## alpha-gallium sesquioxide, (0001) biaxial strain, ε = +3%
PET-MAD-S 1.6 (machine-learned potential) results
volume per atom: 10.0 Å3/atom
measured: unstrained Ga2O3 (C2/m): volume = 10.44 Å³/atom (273 K, diffraction)

## W<sub>3</sub>MoO<sub>12</sub> (#99), (001) biaxial strain, ε = +0.75%
DFT (PBEsol) results
volume per atom: 14.1 Å3/atom

## Li<sub>2</sub>TaPO<sub>6</sub> (#148)
MACE-MPA-0+D3(BJ) (machine-learned potential) results
volume per atom: 9.0 Å3/atom

## Nb<sub>6</sub>CP<sub>5</sub> (#10), P = 6 GPa
CHGNet 0.3.0 (machine-learned potential) results
volume per atom: 15.0 Å3/atom

## hcp titanium, (0001) biaxial strain, ε = -1.6%
GFN1-xTB (tight binding) results
volume per atom: 17.9 Å3/atom
measured: unstrained Ti (P63/mmc): volume = 17.66 Å³/atom (diffraction)

## YFe3 (R-3m), -0.75% uniaxial strain along [0001]
DFT (PBEsol) results
volume per atom: 14.2 Å3/atom

## GaN<sub>5</sub>O<sub>14</sub> (#82)
MACE-MPA-0+D3(BJ) (machine-learned potential) results
volume per atom: 14.0 Å3/atom
measured: GaN5O14 (C2): volume = 12.78 Å³/atom (173 K, diffraction)

## MoAg (#65)
LAK results
volume per atom: 17.4 Å3/atom

## MgNiSc<sub>4</sub>O<sub>8</sub> (#216)
DFT (PBEsol) results
volume per atom: 11.8 Å3/atom

## ScInO<sub>3</sub> (#161), (0001) biaxial strain, ε = -1.5%
PET-OMAD-S (machine-learned potential) results
volume per atom: 12.0 Å3/atom

## titanium orthosilicate (#65), (001) biaxial strain, ε = +1.5%
rigid-ion Morse (force field) results
volume per atom: 9.5 Å3/atom

## WMo3C4 (Pmm2)
SevenNet-0 (machine-learned potential) results
volume per atom: 10.5 Å3/atom

## AsSbSTe2 (R3m)
PBE+D3(BJ) results
volume per atom: 26.5 Å3/atom

## hcp Ir (P63/mmc)
GFN1-xTB (tight binding) results
volume per atom: 15.4 Å3/atom
measured: Ir (Fm-3m): volume = 14.15 Å³/atom (diffraction)

## ScB<sub>2</sub>N<sub>3</sub> (#36)
DFT (PBEsol) results
volume per atom: 7.9 Å3/atom

## SrPbTiSnO6 (R3m)
PET-MAD-S 1.6 (machine-learned potential) results
volume per atom: 12.8 Å3/atom

## Sr2TiSnO6 (I4/m), -1.2% biaxial strain in the (001) plane
optB88-vdW results
volume per atom: 12.8 Å3/atom

## InSbSe<sub>2</sub>Te (#160)
PET-OMAD-S+D3(BJ) (machine-learned potential) results
volume per atom: 25.6 Å3/atom

## A-lanthanum sesquioxide, (0001) biaxial strain, ε = +2%
PW91 results
volume per atom: 17.0 Å3/atom
measured: unstrained La2O3 (Ia-3): volume = 18.62 Å³/atom (diffraction)

## LiTiPt<sub>2</sub> (#225)
MACE-MPA-0 (machine-learned potential) results
volume per atom: 14.6 Å3/atom

## cinnabar-type mercury(II) selenide, (0001) biaxial strain, ε = +0.75%
PBE+D3(BJ) results
volume per atom: 26.1 Å3/atom
measured: unstrained HgSe (F-43m): volume = 28.15 Å³/atom (diffraction)

## Ge<sub>3</sub>Si<sub>5</sub> (#38)
DFT (r2SCAN) results
volume per atom: 21.0 Å3/atom

## LuSc2N3 (Immm)
DFT (PBE) results
volume per atom: 12.2 Å3/atom

## Li5F3Cl2 (R-3m), at 6 GPa
DFT (PBEsol) results
volume per atom: 10.2 Å3/atom